Computed values

AlNa2Zn7 in P-4m2, No. 115 | SevenNet-0 (machine-learned potential) | volume per atom: 19.1 Å^3/atom
C7H5BrSe2 in P2_1, No. 4 | r²SCAN | direction-averaged hole mass mh (harmonic mean): 1.867 mₑ
Co8Ta2TiW in P-4m2, No. 115, at 4 GPa | N12 | magnetization M: 0.16 Bohr magnetons per atom
cubic barium titanate in Pm-3m, No. 221 | GGA-PBEsol | bulk modulus: 180 GPa; vs experiment: bulk modulus = 200 GPa (cubic perovskite)
GeO5Sc2 in C2/c, No. 15, ε = +2% along [010], all other strain components zero | HSE06 | computed Eg: 6.04 eV
Ti2Cr2C3 in R-3m, on the lattice of Ti2Mo2C3 | r²SCAN (remark: doubtful: the cells may be in different spin or electronic states, so their differences needn't come from the stated change) | magnetization M: 0.64 Bohr magnetons per atom
ordered Mg0.25Hg0.5Zn0.25O in Pmm2, No. 25 | HSE06+D3(BJ) | computed Eg: 0.00 eV
IrO8Ti2W in Cmm2, No. 35, at 5 GPa | r²SCAN | unit cell dimension a: 6.583 Å | b: 6.617 Å | cell parameter along the c axis: 5.853 Å | ρ_calc: 7.814 g/cm³ | average nearest-neighbour interatomic distance: 1.934 Å | shortest bond length from Ti to its first coordination sphere: 1.879 Å
Sn3Br4I2 in P-3m1, +2% biaxial strain in the (0001) plane | rev-vdW-DF2 | computed Eg: 1.80 eV
Ge3NiPt2Zr3 in P3m1, No. 156 | r²SCAN | direction-averaged hole mass mh (harmonic mean): 0.479 mₑ
L12 Cu3Au in Pm-3m | LDA | bulk modulus: 193 GPa; vs experiment: bulk modulus = 152 GPa
SnTi3 in Pm-3m, No. 221, (001) in-plane biaxial strain of -1.6% | GGA-PBEsol (remark: doubtful: the average over energy may be far from the value at the Fermi level itself, and can even change the other way) | mean density of states in a window of roughly ±0.2 eV centred on EF: 1.397 states/eV per atom
Ca2SnO4 in Pbam, +1.5% biaxial strain in the (010) plane | LAK | volume per atom: 13.5 Å^3/atom; vs experiment: unstrained Ca2SnO4 (Pbam): volume = 13.02 Å³/atom (diffraction)
CdPb3SSe3 in Imm2, No. 44, ε = +2% along [100], all other strain components zero | HSE06 | computed Eg: 1.43 eV
IrNi5 in Cmmm, No. 65 | GGA-PBEsol (remark: doubtful) | mean density of states in a window of roughly ±0.2 eV centred on EF: 1.741 states/eV per atom | spin polarisation in the vicinity of the Fermi level: -31.73 %
Cd3Hg3SSe5 in P3m1, No. 156 | PET-OMat-S (machine-learned potential) (remark: without LO-TO splitting) | ω_max(Γ): 232 cm⁻¹